Calculations on O<sub>2</sub>Si [Ima2] (uniaxial strain ∥ [100]: -2%) with DFT-PBEsol yield a mean atomic volume of 18 Å³/atom. As measured, unstrained O2Si (P3221) has a volume of 13.03 Å³/atom (diffraction).
Calculations on RhPtO4 [Pmmm] (-2.4% biaxial strain in the (001) plane) with DFT-PBE yield a mean atomic volume of 11 Å³/atom.